Simulation summary

According to HSE06, Cd2Pb3S5 [I4/mmm, no. 139] has a V/N of 24.3 Å³/atom.

At the PET-OMat-S (machine-learned potential) level, Ag3Zr [Pm-3m, no. 221] shows a V/N of 19.5 Å³/atom.

At the LDA level, N [P21] (at 4 GPa) shows a V/N of 13.0 Å³/atom.

According to PET-OMAD-S (machine-learned potential), rock-salt TiC (-1% uniaxial strain along [110]) has a V/N of 9.8 Å³/atom. As measured, unstrained TiC (Fm-3m) has a volume of 10.13 Å³/atom (diffraction).

At the PBEsol level, Ni4PtPd2Mn [P4/mmm, no. 123] shows a V/N of 12.4 Å³/atom.

According to LDA+U, Ba2FeTaO6 [Fm-3m] (spins parallel) has a V/N of 12.8 Å³/atom.

At the MACE-MPA-0 (machine-learned potential) level, Ti3MoCo2Si2Ge [Ima2] shows a V/N of 13.9 Å³/atom.

At the PBEsol level, AlZr7N2 [Fm-3m, no. 225] shows a V/N of 17.9 Å³/atom.

At the r2SCAN level, ZnLuPO [R-3m, no. 166] (+2.4% uniaxial strain along [0001]) shows a V/N of 16.0 Å³/atom.

At the PET-OMat-S (machine-learned potential) level, PbHg4Te5 [R-3m, no. 166] shows a V/N of 30.3 Å³/atom.

According to r²SCAN+rVV10, AuRbF6 [R-3, no. 148] has a V/N of 14.9 Å³/atom.

According to rVV10, V4Se7S [P3m1] (no spin) has a V/N of 20.2 Å³/atom.